{"compound": "calcite-type TmBO3", "method": "HSE06", "volume [Å³/atom]": 11.4, "experiment": "TmBO3 (P63/mcm): volume 10.88 Å³/atom (diffraction)"}